Computed values

Calculations on IrCu2Al4 in Cmmm (at 1.5 GPa) with AM05 yield a density of states N(E) averaged over approximately E_F ± 0.2 eV of 0.246 states/eV per atom.
Measurements on AgSbS2 (C2/c) find a volume of 23.17 Å³/atom (diffraction). With DFT-LDA, we obtain for α-AgSbS2 in C2/c, monoclinic (initial space group C2/c) a mean atomic volume of 21.5 A^3/atom.
With HSE06+BSE, we obtain for double perovskite Ba2CdWO6 a binding energy of the first direct exciton of 1.248 eV, a lowest optically allowed excitonic transition energy of 3.892 eV and a RI at 589 nm (incl. excitons) of 2.184.
With DFT (PBEsol), we obtain for Rb2GeBr2I2 in I4/mmm (-2% biaxial strain in the (001) plane) a conduction-band effective mass of 0.14 m₀.